Computed values

formula; space group; system; experimental value; functional; remark; result
Nb5RuGe2; P-4m2; -; -; DFT-r2SCAN; -; "unit cell dimension a 5.082 Å; c lattice constant 5.054 Å; volumetric mass density 9.044 g/cm³; avg. NN distance rNN 2.605 Å; average bond length from Ge to its 12 closest atoms 2.836 Å"
Y2CuInC; P4/mmm, tetragonal; -; -; DFT-PBEsol; -; "unit cell dimension a 4.988 Å; c lattice constant 3.853 Å; volumetric mass density 6.377 g/cm³; avg. NN distance rNN 2.399 Å; average bond length from Y to its 2 closest atoms 2.494 Å"
BaZnO2; R-3m; -; -; DFT-r2SCAN; -; "unit cell dimension a 4.102 Å; c lattice constant 18.32 Å; volumetric mass density 4.379 g/cm³; avg. NN distance rNN 1.990 Å; average bond length from Zn to its 2 closest atoms 1.753 Å"
Ni3GeTe2; -; 2D slab; -; r2SCAN+D3(BJ); -; "unit cell dimension a 3.898 Å; avg. NN distance rNN 2.462 Å; geometric thickness (center to center of the outermost atoms) 5.153 Å"
FePdNi2; P4/mmm, tetragonal; -; -; DFT-PBEsol; -; "unit cell dimension a 3.629 Å; c lattice constant 3.582 Å; volumetric mass density 9.846 g/cm³; avg. NN distance rNN 2.549 Å; average bond length from Pd to its 12 closest atoms 2.555 Å"
NdMnGe; P4/nmm; -; a = 4.173 Å; DFT-PBEsol; not the ground state; "unit cell dimension a 3.966 Å; c lattice constant 7.255 Å; volumetric mass density 7.909 g/cm³; avg. NN distance rNN 2.626 Å; average bond length from Mn to its 4 closest atoms 2.451 Å"
Er2SbSe; R-3m, rhombohedral; -; -; DFT-PBEsol; -; "unit cell dimension a 4.208 Å; c lattice constant 20.72 Å; volumetric mass density 8.392 g/cm³; avg. NN distance rNN 2.959 Å; average bond length from Sb to its 6 closest atoms 3.025 Å"
V2Fe; I4/mmm, tetragonal; -; -; DFT-PBEsol; -; "unit cell dimension a 2.862 Å; c lattice constant 8.662 Å; volumetric mass density 7.381 g/cm³; avg. NN distance rNN 2.471 Å; average bond length from V to its 14 closest atoms 2.654 Å"
SrPd2Ga; Pmmn, orthorhombic; -; -; DFT-r2SCAN; -; "unit cell dimension a 4.318 Å; unit-cell parameter b 6.925 Å; c lattice constant 5.869 Å; volumetric mass density 7.006 g/cm³; avg. NN distance rNN 2.715 Å; average bond length from Pd to its 6 closest atoms 2.664 Å"
gallium monoselenide; -; 2D slab, bilayer, 180° twist, Se on top of Se; -; HSE06+D3; -; "unit cell dimension a 3.769 Å; avg. NN distance rNN 2.453 Å; geometric thickness (center to center of the outermost atoms) 13.49 Å; centre-to-centre interlayer spacing 8.741 Å"
Ca2In2S5; -; sheet, two layers, parallel, S over S; -; HSE06+D3; -; "unit cell dimension a 4.006 Å; avg. NN distance rNN 2.543 Å; geometric thickness (center to center of the outermost atoms) 30.13 Å; centre-to-centre interlayer spacing 16.99 Å"
PdSeS; P212121; -; -; DFT-PBEsol; -; "unit cell dimension a 5.616 Å; unit-cell parameter b 5.715 Å; c lattice constant 7.415 Å; volumetric mass density 6.069 g/cm³; avg. NN distance rNN 2.278 Å; average bond length from Se to its 3 closest atoms 2.376 Å"
MnCoSi; Pnma, orthorhombic; -; a = 5.869, b = 3.687, c = 6.854 Å (orthorhombic Pnma, 300 K, neutron powder diffraction, on the paper's own axes); DFT-PBEsol; -; "unit cell dimension a 5.613 Å; unit-cell parameter b 3.599 Å; c lattice constant 6.778 Å; volumetric mass density 6.888 g/cm³; avg. NN distance rNN 2.308 Å; average bond length from Mn to its 15 closest atoms 2.703 Å"
Cd3Zn3S2Te4; Pm, monoclinic; -; -; DFT-r2SCAN; -; "unit cell dimension a 7.520 Å; unit-cell parameter b 4.298 Å; c lattice constant 10.55 Å; volumetric mass density 5.394 g/cm³; avg. NN distance rNN 2.554 Å; ∠(a, c) of the conventional cell 90.31 degrees"
Ti2Au; I4/mmm, tetragonal; -; -; DFT-r2SCAN; -; "unit cell dimension a 3.014 Å; c lattice constant 11.22 Å; volumetric mass density 9.541 g/cm³; avg. NN distance rNN 2.825 Å; average bond length from Au to its 12 closest atoms 2.901 Å"
Sc3GeS2; Immm, orthorhombic; -; -; DFT-r2SCAN; -; "unit cell dimension a 3.758 Å; unit-cell parameter b 5.318 Å; c lattice constant 11.32 Å; volumetric mass density 3.988 g/cm³; avg. NN distance rNN 2.659 Å; average bond length from Ge to its 6 closest atoms 2.659 Å"
NbSeTe; -; sheet, two layers, turned 180°, Se over a hollow; -; r2SCAN+D3(BJ); -; "unit cell dimension a 3.575 Å; avg. NN distance rNN 2.665 Å; geometric thickness (center to center of the outermost atoms) 10.08 Å; centre-to-centre interlayer spacing 6.603 Å"
tetragonal silver indium disulfide; -; -; a = 5.828, c = 11.19 Å (chalcopyrite, 298 K, low-temperature form), density 5 g/cm³ (chalcopyrite, low-temperature form); DFT-HSE06; -; "unit cell dimension a 5.913 Å; c lattice constant 11.35 Å; volumetric mass density 4.801 g/cm³; avg. NN distance rNN 2.501 Å; average bond length from In to its 4 closest atoms 2.475 Å"
C15 TiCo2; -; -; a = 6.692 Å (MgCu2 type (C15)); DFT-r2SCAN; -; "unit cell dimension a 6.578 Å; volumetric mass density 7.734 g/cm³; avg. NN distance rNN 2.460 Å; average bond length from Ti to its 16 closest atoms 2.757 Å"
cadmium dibromide; -; 2D slab; -; r2SCAN+D3(BJ); -; "unit cell dimension a 3.987 Å; avg. NN distance rNN 2.790 Å; geometric thickness (center to center of the outermost atoms) 3.153 Å"
BaGa3Si; I4mm, tetragonal; -; -; DFT-r2SCAN; -; "unit cell dimension a 4.647 Å; c lattice constant 10.14 Å; volumetric mass density 5.681 g/cm³; avg. NN distance rNN 2.750 Å; average bond length from Si to its 5 closest atoms 2.614 Å"
SrPd2Al; Pmmn, orthorhombic; -; -; DFT-r2SCAN; -; "unit cell dimension a 4.283 Å; unit-cell parameter b 6.941 Å; c lattice constant 5.965 Å; volumetric mass density 6.132 g/cm³; avg. NN distance rNN 2.720 Å; average bond length from Sr to its 14 closest atoms 3.464 Å"
Zn2SSe; I-42d, tetragonal; -; -; DFT-HSE06; -; "unit cell dimension a 5.563 Å; c lattice constant 11.12 Å; volumetric mass density 4.668 g/cm³; avg. NN distance rNN 2.384 Å; average bond length from S to its 4 closest atoms 2.358 Å"
titanium(II) selenide; P-6m2, hexagonal; -; -; DFT-r2SCAN; -; "unit cell dimension a 3.420 Å; c lattice constant 3.383 Å; volumetric mass density 6.144 g/cm³; avg. NN distance rNN 2.600 Å; average bond length from Se to its 6 closest atoms 2.600 Å"
MgLa2N2; I4/mmm, tetragonal; -; -; DFT-r2SCAN; -; "unit cell dimension a 3.759 Å; c lattice constant 13.75 Å; volumetric mass density 5.641 g/cm³; avg. NN distance rNN 2.319 Å; average bond length from N to its 6 closest atoms 2.554 Å"
FePtAuCu; I-4m2, tetragonal; -; -; DFT-r2SCAN; -; "unit cell dimension a 3.957 Å; c lattice constant 7.278 Å; volumetric mass density 14.90 g/cm³; avg. NN distance rNN 2.688 Å; average bond length from Au to its 12 closest atoms 2.725 Å"
magnesium methanide; Fm-3m, cubic; -; density 2.503 g/cm³ (cubic); DFT-PBEsol; -; "unit cell dimension a 5.424 Å; volumetric mass density 2.523 g/cm³; avg. NN distance rNN 2.349 Å; average bond length from Mg to its 4 closest atoms 2.349 Å"
WIr2; C2/m, monoclinic; -; -; DFT-r2SCAN; -; "unit cell dimension a 10.03 Å; unit-cell parameter b 2.760 Å; c lattice constant 6.554 Å; volumetric mass density 21.45 g/cm³; avg. NN distance rNN 2.710 Å; ∠(a, c) of the conventional cell 104.0 degrees"
zinc tin trioxide; -; 2D slab, bilayer, one layer rotated by 180°, O over deeper-lying O; -; r2SCAN+D3(BJ); -; "unit cell dimension a 3.246 Å; avg. NN distance rNN 2.014 Å; geometric thickness (center to center of the outermost atoms) 11.41 Å; centre-to-centre interlayer spacing 7.068 Å"
KNaCu2Te2; P-3m1, trigonal; -; -; DFT-PBEsol; -; "unit cell dimension a 4.380 Å; c lattice constant 9.230 Å; volumetric mass density 4.812 g/cm³; avg. NN distance rNN 2.819 Å; average bond length from Te to its 3 closest atoms 2.530 Å"
FeCo3Al2; P4/mmm, tetragonal; -; -; DFT-PBEsol; -; "unit cell dimension a 2.824 Å; c lattice constant 8.438 Å; volumetric mass density 7.072 g/cm³; avg. NN distance rNN 2.429 Å; average bond length from Fe to its 8 closest atoms 2.409 Å"
AuO; C2/m, monoclinic; -; -; r2SCAN+D3(BJ); doubtful: two programs disagree under rev-vdW-DF2; unit cell dimension a 6.385 Å